Simulation summary

According to DFT-PBE, LaLuO3 in P3m1 has a lattice constant a of 3.764 Å and a lattice constant c of 5.997 Å.
At the DFT-PBEsol level, the (010) Ga₂GeSiO₇ surface in Cm, No. 8 (4.1 Å film) shows an electron affinity of 4.61 eV.
According to DFT-r2SCAN, calcium magnesium silicide in F4̄3m, No. 216 has a volume of 25.5 Å³/atom. As measured, CaMgSi (Pnma) has a volume of 22.93 Å³/atom (296 K, diffraction).
At the PET-MAD-S 1.6 (machine-learned potential) level, the (112̄0) Sr₂Cl₂BrI surface in R3m, No. 160 (9.6 Å film) shows a surface energy of 0.24 J/m2.
According to PET-OMat-S+D3(BJ) (machine-learned potential), SnSSe in P6₃mc, No. 186 has a volume of 24.2 Å³/atom.
At the DFT-PBEsol level, a neutral vacancy on the P sublattice (site 2 of 6) in In₄Ga₃P₆As in Cm, No. 8 (28-atom cell, from the pure elements) shows a formation energy of 2.77 eV.
According to DFT-PBE, the (112̄0) PdAu surface in R3̄m, No. 166 (4.3 Å film) has a surface energy of 1.30 J/m2.
At the SCAN level, a C-on-N substitution (site 2 of 3) in YAl₇N₈ in Cmmm, No. 65 (6.25% C) shows a calculated widest gap near the Fermi level of 3.129 eV and a calculated gap between filled and empty levels of 0.000 eV.
According to RPBE, a 2D form of Sc₃Sb₃Se₂STe₆ (remark: doubtful) has an ionization energy of 4.09 eV.
According to SevenNet-l3i5 (machine-learned potential), zinc-blende tantalum carbide has a volume of 14.1 Å³/atom. When TaC (Fm-3m) is measured, the volume is 11.04 Å³/atom (diffraction).
According to DFT-PBE, MgZnSi₂O₆ in R3, No. 146 has a mean electronic relative permittivity of 3.589, a long-wavelength refractive index (mean over directions) of 1.895 and a birefringence (extraordinary less ordinary index) of -0.016.
At the DFT-r2SCAN level, neutral antisite Ge on the Mg sublattice in magnesium metagermanate in C2/m, No. 12 (30-atom cell, from the pure elements) (remark: doubtful: it includes the strain energy of another functional's geometry) shows a formation energy of 5.53 eV.
According to PBE+D3(BJ), a 2D form of Hf₂ZrS₆ in C2/m, No. 12 (2 layers) has a hole mass (harmonic mean over directions) of 0.261 m_e.
According to EAM (force field), the (110) surface of WFe2Al in Fm-3m (6.2 Å film) (remark: not the ground state) has a surface energy of 1.86 J/m2.
According to DFT-PBE, Ti₃CN₂ in P3̄m1, No. 164 has a bulk modulus of 267 GPa.
At the HSEsol level, a 2D form of NiSnBr₆ in R3, No. 146 (2 layers) shows an ionization energy of 7.74 eV.
According to DFT-r2SCAN, SnGe₂Sb₂Te₆ in Cm, No. 8 has a density of states within about 0.4 eV of the Fermi level of 0.166 states/eV per atom.
According to PBE+D3(BJ), an I-on-S substitution (site 3 of 6) in ZrMoS₃Te in P3m1, No. 156 (5.56% I) has a density of states within about 0.4 eV of the Fermi level of 0.240 states/eV per atom.
At the vdW-DF-cx level, the (010) PdAuSn₈ surface in C222, No. 21 (11.5 Å film) (remark: doubtful: it includes the strain energy of another functional's geometry) shows a surface energy of 0.64 J/m2.
According to DFT-r2SCAN, Ti substituting for In in KInTe2 in I4/mcm (1 in 8) has a net spin moment of the cell of 1 μB and a largest spin moment on one atom of 0.835 μB.
According to DFT-PBE, Se substituting for I in KO4I in I41/a (1 in 4) has a lattice constant a of 5.834 Å and a lattice constant c of 13.17 Å.
At the PET-OMat-S (machine-learned potential) level, MgMn6Al2GaAs3 in P-6m2 shows a volume of 14.4 Å³/atom.
At the PBE+D3(BJ) level, ordered WSe₁.₅S₀.₅ in Cm, No. 8 shows a calculated smallest direct gap of 1.311 eV.
At the PBE+D3(BJ) level, ordered PtSe₀.₂₅S₁.₇₅ in P3m1, No. 156 (remark: doubtful: it relaxed to a cell whose proportions differ from the given one's by over 8%) shows a shear modulus (Hill average) of 47.31 GPa, a Young's modulus (Hill average) of 113.2 GPa, an elastic constant C11 of 222.7 GPa, an elastic constant C12 of 65.61 GPa, an elastic constant C13 of 33.57 GPa and an elastic constant C33 of 41.14 GPa.
According to rev-vdW-DF2, a sheet of GeS in R3m (2 layers) has a cleavage energy of 0.63 J/m2.
At the PET-OMat-S+D3(BJ) (machine-learned potential) level, neutral antisite Al on the As sublattice in ordered AlP₀.₈As₀.₂ in I4̄, No. 82 (40-atom cell, from the pure elements) shows a formation energy of 3.90 eV.
At the RPBE level, the (001) Al₄SiO₈ surface in C2/m, No. 12 (22.1 Å film) (remark: doubtful: it includes the strain energy of another functional's geometry) shows a surface energy of 1.38 J/m2.
According to MACE-MPA-0 (machine-learned potential), an In-on-Sn substitution in WSnSe₄ in P6̄m2, No. 187 (1 in 4) (remark: doubtful: it includes the strain energy of another functional's geometry) has a substitution energy of 0.03 eV.
According to DFT (LDA), a 2D form of boron arsenide in Fmm2, No. 42 (1 layer) has an ionization energy of 5.13 eV.
At the AM05 level, Be₃La₂As₂P₂ in Amm2, No. 38 shows a density of states within about 0.4 eV of the Fermi level of 0.216 states/eV per atom.
According to DFT-HSE06, the (112̄0) CdZn₂SeTe₂ surface in P3m1, No. 156 (4.3 Å film) has an electron affinity of 2.91 eV.
According to DFT-PBEsol, the (112̄0) CoNiSi₄ surface in R3̄m, No. 166 (5.7 Å film) has a mean distance to the nearest neighbour of 2.289 Å, a distance between the film's outermost nuclei of 3.828 Å and a shortest distance between two atoms of 2.271 Å.